Simulation summary

- (10-10) trigonal Ni2MgO3 surface (P-3m1), 10.3 Å film: PW91 WF 4.43 eV
- (001) tetragonal GaLiO2 surface (P4_12_12), 8.0 Å film: HSE06@PBE calculated lowest direct band-gap energy E_dir 4.365 eV; vs experiment: bulk GaLiO2 (Pna21): band gap 5.6 eV (powder, optical band gap)
- (110) tetragonal AlGaSc2N4 surface (P4/mmm), 10.8 Å film: DFT-PBEsol calculated electronic band gap 0.44 eV
- NaBiS2 (Fdd2), (100) surface, 10.2 Å film: DFT-r2SCAN electron affinity χ 3.91 eV
- (110) ZnTe surface, 4.3 Å film: DFT-PBE calculated electronic band gap 2.49 eV; vs experiment: bulk ZnTe (F-43m): band gap 2.39 eV (2 K)
- (100) monoclinic AlSc5N6 surface (C2/m), 6.7 Å film: DFT-PBEsol calculated electronic band gap 0.41 eV
- MoFeP (Pnma), (100) surface, 5.9 Å film: MACE-MPA-0 (machine-learned potential) surface energy 2.78 J m-2
- LaScTe (P4/nmm), (100) surface, 11.1 Å film: DFT-PBE mean distance to the closest neighbouring atom 3.124 angstrom, film thickness (nucleus to nucleus) 8.982 angstrom, minimum nearest-neighbour distance 3.023 angstrom
- (110) InSb surface, 6.9 Å film: DFT-HSE06 electron affinity χ 4.30 eV; vs experiment: electron affinity 4.59 eV (single crystal, (110) face, photoelectric threshold minus gap)
- tetragonal Ge5HfN8 (I-4), Sb atom occupying a Ge lattice site (Sb_Ge) (site 2 of 2), 1 in 10: PET-OMat-S (machine-learned potential) substitutional energy 1.99 eV
- ZrNbSi2 (R-3m): DFT-PBE a 3.712 angstrom, lattice parameter c 18.34 angstrom, theoretical density 5.470 g cm⁻³, mean distance to the closest neighbouring atom 2.610 angstrom, minimum nearest-neighbour distance 2.587 angstrom
- ferroelectric NbLiO3 (R3c): HSE06@PBE calculated lowest direct band-gap energy E_dir 5.508 eV; vs experiment: smallest direct gap 4.3 eV (single crystal, 298 K, direct transition)